{"compound": "Co3 F8 Li2", "space_group": "R3̄m", "method": "rev-vdW-DF2", "a [Å]": 5.904, "lattice parameter c [Å]": 14.89, "ρ_calc [g/cm³]": 3.797, "mean NN distance [Å]": 2.004, "d_min(Co–first shell) [Å]": 2.033, "longest center-to-vertex distance in the Co coordination polyhedron [Å]": 2.037}
{"compound": "Ge3 N8 Si3", "space_group": "R3", "method": "PET-OMAD-S (machine-learned potential)", "ΔE_f [eV per atom]": -0.65}
{"compound": "w-AlN", "system": "uniaxial strain ∥ [11̄00]: +1%", "method": "GW (G0W0@PBE)", "calculated lowest direct band-gap energy E_dir [eV]": 5.568, "expt.": "unstrained AlN (2H, P63mc): band gap = 6.2 eV (direct)"}
{"compound": "S2 W1", "space_group": "Fd3̄m", "system": "in the SnS₂ lattice", "method": "HSE", "calculated band gap [eV]": 0.00, "expt.": "unstrained S2 W1 (2H, P63/mmc): band gap = 1.35 eV"}
{"compound": "Ge4 Sn1 Te5", "space_group": "I4/mmm", "system": "at 4 GPa", "method": "PET-OMat-S (machine-learned potential)", "V/N [A^3/atom]": 26.1}
{"compound": "MnRu2Co", "space_group": "P3m1", "method": "PET-OMat-S (machine-learned potential)", "lowest zone-centre optic mode frequency (negative when imaginary) [1/cm]": 137.4}
{"compound": "W3MoSe4Te3S", "space_group": "Pm", "method": "PBE+D3(BJ)", "V/N [A^3/atom]": 21.1}
{"compound": "Ge2 Mg1 O6 Zn1", "space_group": "R3", "system": "under biaxial strain of +1% in the (0001) plane", "method": "rigid-ion Morse (force field)", "V/N [A^3/atom]": 10.0}
{"compound": "C8 Si5 Zr3", "space_group": "P3m1", "system": "uniaxial strain ∥ [0001]: +2%", "method": "GGA-PBE", "harmonic average of the effective mass of holes over crystal directions [m_0]": 0.370, "elastic strain energy [meV/atom]": 5.161, "tension-positive uniaxial stress [GPa]": 6.585}
{"compound": "Hg1 Li2 Sn1", "space_group": "F4̄3m", "method": "GGA-PBE", "remark": "doubtful", "average DOS within approximately ±0.2 eV of the Fermi level [states/eV per atom]": 0.120}
{"compound": "Mo1 O6 W1", "space_group": "P4/mmm", "method": "GGA-PBEsol", "ΔE_f [eV per atom]": -2.04}
{"compound": "cubic BaPbO₃", "method": "LDA", "remark": "doubtful: it includes the strain energy of another functional's geometry", "ΔE (vs. Imma phase) [meV/atom]": 31.11}